- tetragonal Fe6PtGe [P4/mmm, tetragonal], -0.8% uniaxial strain along [001]: SevenNet-l3i5 (machine-learned potential) (remark: doubtful: it relaxed to a cell whose proportions differ from the given one's by over 8%) V/N 13 Å^3/atom
- monoclinic Ca2VN3 [C2/c, monoclinic], +1.5% biaxial strain in the (001) plane: HSE06 theoretical Eg (direct) 2.860 eV
- W2CrO9 [P4/mmm], on the lattice of W2MoO9: r2SCAN mean NN distance 1.896 Å, ⟨d⟩ from the Cr site to its 6 NNs 1.893 Å
- trigonal ZrTe2 [P-3m1, trigonal], at 6 GPa: PBE+D3(BJ) (remark: without LO-TO splitting) maximum zone-center phonon frequency (no LO-TO splitting) 252 cm-1
- cubic Na4H3F [Pm-3m, cubic], +1% uniaxial strain along [110]: PBEsol ρ 1.760 g/cm³, mean NN distance 2.368 Å, minimum first-shell coordination distance d_min of H 2.368 Å, maximum first-shell bond length around hydrogen 2.383 Å, mean ε_trans -0.192 %
- AlCu [P-6m2], on the lattice of TiCu: LDA theoretical bandgap energy 0.0 eV; vs measured: unstrained AlCu (C2/m): band gap 0 eV (metallic, no gap)
- trigonal GeWS2Te2 [P3m1, trigonal]: LDA electronic DOS in a window of about ±0.2 eV centered on the Fermi energy 0.587 states/eV per atom
- tetragonal Li2SrGa2 [I4/mmm, tetragonal], +3% biaxial strain in the (001) plane, other dimensions held: PBE electronic DOS in a window of about ±0.2 eV centered on the Fermi energy 0.318 states/eV per atom, strain energy per atom 8.212 meV atom⁻¹, average in-plane stress (tensile positive) 1.785 GPa
- trigonal Ga2AlAs3 [P3m1, trigonal], +1.6% biaxial strain in the (0001) plane: PET-OMAD-S+D3(BJ) (machine-learned potential) V/N 23 Å^3/atom
- monoclinic HfTaNbN3 [P21/m, monoclinic], -2.4% uniaxial strain along [100]: PBEsol electronic DOS in a window of about ±0.4 eV centered on the Fermi energy 0.310 states/eV per atom, strain energy per atom 6.554 meV atom⁻¹, applied uniaxial stress (σ > 0 for tension) -7.919 GPa
- hexagonal NbCrN2 [P-6m2, hexagonal]: PBE E_form -0.7 eV/atom
- monoclinic GeSi2O6 [C2, monoclinic]: PBEsol V/N 13 Å^3/atom
- In4PAsSb2 [R3m]: PBEsol lowest q = 0 optical phonon frequency ν_opt (minus sign if imaginary) 27.44 cm-1
- Heusler MnCo2Sb: PBE mean carrier speed at the Fermi energy 5.408 10⁵ m/s, largest single-site spin moment (m_max) 3.463 μ_B
- rhombohedral SiSn [R3m, rhombohedral]: r2SCAN+rVV10 theoretical bandgap energy 0.0 eV
- monoclinic In2GeSiO7 [Cm, monoclinic]: WC V/N 12 Å^3/atom
- GaAs: PBE ρ 5.052 g/cm³, mean NN distance 2.490 Å, unit cell dimension a 5.751 Å, ⟨d⟩ from the As site to its 4 NNs 2.490 Å; vs measured: density 5.32 g/cm³ (zincblende, 300 K), a = 5.653 Å (cubic zinc blende, XRD peak at bulk reference position)
- tetragonal Sr2TiTaO6 [P4/mmm, tetragonal]: r2SCAN (remark: doubtful: it includes the strain energy of another functional's geometry) E_form -3.4 eV/atom
- TaNbP2 [Pc], Pc order with 38% unlike pairs: PBEsol theoretical bandgap energy 0.0 eV
- WC-type MoN: PET-MAD-S 1.6 (machine-learned potential) C44 90.00 GPa
- orthorhombic YCuOS [Pmm2, orthorhombic], at 5 GPa: PBEsol theoretical bandgap energy 0.0 eV
- orthorhombic Li2Mn3VO8 [Cmc21, orthorhombic]: PBE+U V/N 10 Å^3/atom
- orthorhombic WMo3Te8 [Pmm2, orthorhombic]: r2SCAN (remark: doubtful) average electron effective mass 0.54 m_e
- In4TeSeS2, freestanding sheet: GLLB-SC average electron effective mass 0.24 m_e